Simulation summary

Task: estimate the LDA (VWN) result for intermetallic RhRu2Ni (#156).
Answer: density of states N(E) averaged over approximately E_F ± 0.2 eV 1.236 states/eV per atom and mean Fermi speed 3.304 10⁵ m/s

Q: What does GGA-PBE give for BaSrCoNiO5 (#47) (P = 6 GPa)?
A: The mean atomic volume is 12 A^3/atom.

Task: estimate the GGA-PBEsol result for Li2TaSbO6 (R3) (+2.4% biaxial strain in the (11-20) plane) (remark: doubtful).
Answer: direction-averaged hole mass m_h (harmonic mean) 2.286 m₀

Task: estimate the r²SCAN result for chromium selenide (CrSe2) (#164) ((0001) in-plane biaxial strain of +3%).
Answer: total magnetic moment per atom 0.8 μB/atom

Task: estimate the GGA-PBEsol result for Sn3SSe2 (#139).
Answer: formation enthalpy -0.4 eV per atom

Q: What does r²SCAN give for Ti (Fm-3m) (remark: doubtful: it includes the strain energy of another functional's geometry)?
A: The energy relative to bcc is -71.34 meV per atom.

Q: What does GGA-PBE give for cesium lithium zinc fluoride (CsLiZnF4) (#123) (P = 2 GPa)?
A: The direction-averaged hole mass m_h (harmonic mean) is 1.642 m₀.

Task: estimate the GGA-PBEsol result for nickel silicide (Ni7Si4) (#187) ((0001) in-plane biaxial strain of -1.5%).
Answer: mean atomic volume 11 A^3/atom

Task: estimate the GGA-PBEsol result for Ge3Hf3N8 (R-3m).
Answer: c44 98.15 GPa, polycrystalline Poisson's ratio ν (Hill average) 0.270, longitudinal wave velocity of the polycrystalline aggregate 6.496 km/s, transverse wave speed c_T in a polycrystalline solid 3.644 km/s and θ_D from the mean sound velocity 533.4 K

Q: What does PBE+U give for Ba6EuF12Cl2 (#174)?
A: The total magnetic moment per atom is 0.3 μB/atom.

Q: What does LDA give for a 2D sheet of niobium molybdenum sulfide (NbMoS4) (biaxial strain ε_∥ = -2%)?
A: The WF is 6.2 eV.

Task: estimate the GFN1-xTB (tight binding) result for TiS2 (P-3m1) (remark: doubtful: it relaxed to a cell whose proportions differ from the given one's by over 8%).
Answer: mean atomic volume 17 A^3/atom
In the lab, it shows a volume of 19.14 Å³/atom (diffraction).

Q: What does SevenNet-l3i5 (machine-learned potential) give for intermetallic RuNiAl4 (#166) (remark: without LO-TO splitting)?
A: The highest-frequency Γ mode without LO–TO splitting is 269 cm^-1.

Task: estimate the PBE+U result for Na4MnAuO5 (Cmcm).
Answer: mean atomic volume 14 A^3/atom

Task: estimate the r²SCAN result for SrMn2P2O8 (#147).
Answer: theoretical k-mesh bandgap (can be wider than the actual bandgap, values under 0.1 eV given as 0) 3.65 eV

Q: What does HSE give for Y2Si2O5Se2 (#139) (P = 4 GPa)?
A: The theoretical lowest direct bandgap is 1.609 eV.

Q: What does GFN1-xTB (tight binding) give for gamma-Si3N4 (#227) (P = 4.5 GPa)?
A: The mean atomic volume is 9 A^3/atom.
As measured, Si3N4 (P63/m) at ambient pressure has a volume of 10.40 Å³/atom (295 K, diffraction).

Q: What does GFN1-xTB (tight binding) give for In6PN5 (#157)?
A: The arithmetic mean of the Voigt and Reuss shear moduli is 25.66 GPa, the Young's modulus (Voigt–Reuss–Hill average) is 68.88 GPa, the c11 is 109.5 GPa, the c12 is 54.62 GPa, the c13 is 51.47 GPa and the c33 is 120.5 GPa.

Q: What does HSE06@PBE give for CaIrO3-type Ga2O3 (Cmcm)?
A: The theoretical band gap is 3.1 eV.
Measurements on Ga2O3 (C2/m) find a band gap of 4.7 eV (approximate value).

Task: estimate the EAM (force field) result for tetrataenite (NiFe).
Answer: total-energy difference E − E(ordered R-3m) -167.2 meV per atom

Q: What does PBE+D3 give for cassiterite (SnO2) ((001) in-plane biaxial strain of +1%)?
A: The mean atomic volume is 13 A^3/atom.
Experiment gives unstrained SnO2 (P42/mnm) a volume of 11.92 Å³/atom (diffraction).

Q: What does HSE give for TiSi3C4 (#156)?
A: The theoretical lowest direct bandgap is 1.811 eV.

Q: What does AM05 give for intermetallic MnNbSn2 (#4)?
A: The total magnetic moment per atom is 0.7 μB/atom.

Q: What does LDA (VWN) give for magnesium lanthanum oxide (MgLa2O4) (#139) ((001) in-plane biaxial strain of -0.8%) (remark: doubtful)?
A: The direction-averaged hole mass m_h (harmonic mean) is 1.915 m₀.